Calculated properties

formula & space group & theory & volume [Å³ per atom] & observed \\
\hline
Ba$_{5}$CuC$_{2}$O$_{2}$ & P2/m, #10 & DFT-r2SCAN & 32.5 & - \\
NaMoRe2O6 & P-1 & DFT-r2SCAN & 11.7 & - \\
Zr$_{2}$TiN$_{4}$ & Pbam, #55 & DFT-r2SCAN & 11.3 & - \\
NbVO5 & Pnma & r²SCAN+rVV10 & 16.4 & - \\
BaAl$_{2}$O$_{4}$ & R$\bar{3}$, #148 & DFT-r2SCAN & 13.8 & BaAl2O4 (P6322): volume = 14.82 Å³/atom (diffraction) \\
AgPb$_{2}$O$_{4}$ & R$\bar{3}$m, #166 & DFT-r2SCAN & 16.2 & - \\
KLiLa$_{5}$MoTc$_{4}$O$_{18}$ & P1, #1 & DFT-HSE06 & 12.5 & - \\
Sc$_{2}$SnTe$_{5}$ & C2/m, #12 & r²SCAN+rVV10 & 31.0 & - \\
ScHf(CN$_{2}$)$_{2}$N & C2/m, #12 & r²SCAN+rVV10 & 13.1 & - \\
ordered Cd$_{0.2}$Zn$_{0.8}$O & P3m1, #156 & DFT-r2SCAN & 12.1 & - \\
FeSi$_{3}$P$_{5}$ & P1, #1 & r²SCAN+rVV10 & 15.8 & - \\
Y$_{2}$PtZrO$_{6}$ & C2/m, #12 & r²SCANh & 13.4 & - \\